DFT results

At the PBE level, strontium gallium tantalate (space group Fm$\bar{3}$m, cubic) (+3% biaxial strain parallel to (110)) shows an atomic volume of 13.2 Å3/atom. Measurements on unstrained Sr2GaTaO6 (I4/m) find a volume of 12.27 Å³/atom (298 K, diffraction). According to PBE, cubic perovskite lead hafnate has an atomic volume of 14.3 Å3/atom. Experimentally, PbHfO3 (Pbam) has a volume of 14.10 Å³/atom (100 K, diffraction). At the PET-OMat-S+D3(BJ) (machine-learned potential) level, 3R-indium monoselenide (+3% [0001] uniaxial strain) shows an atomic volume of 29.9 Å3/atom. At the PBEsol level, rutile tantalum dioxide shows an atomic volume of 11.7 Å3/atom. In experiments on TaO2 (I41/a), the volume is 11.31 Å³/atom (diffraction). At the PBEsol level, bcc molybdenum shows an atomic volume of 15.3 Å3/atom. As measured, it has a volume of 15.59 Å³/atom (diffraction). According to PET-OMat-S (machine-learned potential), SnSi$_5$C$_6$ (space group P3m1, trigonal) has an atomic volume of 11.4 Å3/atom. At the SevenNet-l3i5 (machine-learned potential) level, ZrSiC2 (space group P3m1) shows an atomic volume of 13.6 Å3/atom. At the PET-OMAD-S (machine-learned potential) level, rocksalt barium sulfide (-1% [110] uniaxial strain) shows an atomic volume of 31.8 Å3/atom. Experimentally, unstrained BaS (Fm-3m) has a volume of 32.58 Å³/atom (diffraction). At the PET-OMat-S (machine-learned potential) level, LiInCo$_4$Se$_8$ (space group F$\bar{4}$3m, cubic) shows an atomic volume of 20.0 Å3/atom. At the PBE level, LuFeCrO4 (space group R3m) shows an atomic volume of 12.3 Å3/atom. According to PBE, antifluorite magnesium plumbide has an atomic volume of 29.2 Å3/atom. When it is measured, the volume is 26.62 Å³/atom (diffraction). According to PBEsol, GeSb2S2Te2 (space group Cm) has an atomic volume of 28.0 Å3/atom. According to PBEsol, WMoO5 (space group I4mm) (at 5 GPa) has an atomic volume of 16.9 Å3/atom. At the PET-OMat-S (machine-learned potential) level, PtNi$_3$Ge$_4$ (space group P4/mmm, tetragonal) (at p = 15 GPa) shows an atomic volume of 12.7 Å3/atom. At the MACE-MPA-0+D3(BJ) (machine-learned potential) level, ordered W$_{0.5}$Mo$_{0.5}$S$_{1.5}$Se$_{0.5}$ (space group P3m1, trigonal) (-3% biaxial strain parallel to (0001)) shows an atomic volume of 17.7 Å3/atom. According to GFN1-xTB (tight binding), WNbS2Se2 (space group P3m1) has an atomic volume of 17.6 Å3/atom.